We ran DFT-PBEsol on In2RhY [Cmcm, no. 63] ((100) biaxial strain, ε = -0.8%) and found that its density of states within about 0.2 eV of the Fermi level is 0.524 states/eV per atom, its energy relative to the unstrained cell is 0.908 meV/atom and its mean in-plane stress, positive in tension is -0.907 GPa. We ran DFT-PBEsol on ZnPb3S3Se [P3m1, no. 156] (remark: without LO-TO splitting) and found that its highest zone-center phonon frequency is 294 cm⁻¹. When AsP7S12 [P1, no. 1] is calculated with rVV10, the volume is 23.1 Å³ per atom. When Pt2TiS2Se4 [C2/m, no. 12] is calculated with r²SCAN+D3(BJ), the mean distance from the Ti site to its 6 nearest neighbours is 2.489 Å. We ran DFT-PBEsol on PbSrLi2As2 [P-3m1, no. 164] (remark: doubtful) and found that its mean electron effective mass is 0.12 electron masses. We ran vdW-DF2 on SrLaPSe [R3m] and found that its mean electron effective mass is 0.44 electron masses. As measured, CdSe (F-43m) has a band gap of 1.7 eV (zincblende, 300 K). We ran DFT-HSE06 on zinc-blende CdSe and found that its theoretical band gap is 1.50 eV. When AgSrBaGe [R3m, no. 160] is calculated with r²SCAN+SOC, the formation energy is -0.43 eV per atom. We ran r²SCAN+SOC on K2Sb2STe2Se [P1, no. 1] and found that its volume is 36.8 Å³ per atom. We ran MACE-MPA-0 (machine-learned potential) on GaNbO4 [F-43m] and found that its lowest optical phonon at the zone centre (negative if imaginary) is -34.67 cm⁻¹. We ran DFT-HSE06 on PbAg2Se2 [P-3m1] and found that its theoretical band gap is 0.98 eV. We ran DFT-r2SCAN on ZnPdYGe2 [I-4m2, no. 119] and found that its lowest optical phonon at the zone centre (negative if imaginary) is 46.15 cm⁻¹. We ran rVV10 on V2S5 [P2_1/m, no. 11] ((001) biaxial strain, ε = +1%) and found that its volume is 21.1 Å³ per atom. When Al3W3Nb2TaTi3 [Imm2, no. 44] ((001) biaxial strain, ε = +2%) is calculated with PET-OMat-S+D3(BJ) (machine-learned potential), the volume is 16.2 Å³ per atom. We ran MGGAC on Co3Si [Pm-3m, no. 221] and found that its net magnetic moment is 1.20 μB per atom. We ran DFT-r2SCAN on Ti3O [R-3c, no. 167] and found that its lattice constant a is 5.132 Å, its lattice constant c is 14.29 Å, its density is 4.877 g/cm³ and its mean distance to the nearest neighbour is 2.065 Å. When ordered Zr0.25Ti0.75S2 [R-3m, no. 166] is calculated with DFT-r2SCAN, the volume is 20.7 Å³ per atom. When Zn4CsP2As [P4/mmm, no. 123] is calculated with DFT-PBEsol, the bulk modulus is 41 GPa. We ran rev-vdW-DF2 on MgBaNF [P4/nmm, no. 129] and found that its volume is 17.6 Å³ per atom. When HfO2 (P21/c) is measured, the volume is 11.53 Å³/atom (diffraction). We ran DFT-r2SCAN on HfO2 [Pnma, no. 62] (remark: doubtful: two programs disagree under PBEsol) and found that its volume is 11.6 Å³ per atom. We ran PET-OMat-S (machine-learned potential) on Ga3Al3P2Sb4 [P3m1] (+0.75% uniaxial strain along [11-20]) and found that its volume is 27.0 Å³ per atom. We ran DFT-PBEsol on La6LuScO2 [Fm-3m] (+1% biaxial strain in the (001) plane) (remark: without LO-TO splitting) and found that its highest zone-center phonon frequency is 347 cm⁻¹. When Ga3PAsSb [Imm2, no. 44] is calculated with optB88-vdW, the volume is 24.6 Å³ per atom. When CuPt6Sb [Fm-3m, no. 225] is calculated with DFT-r2SCAN, the volume is 15.5 Å³ per atom.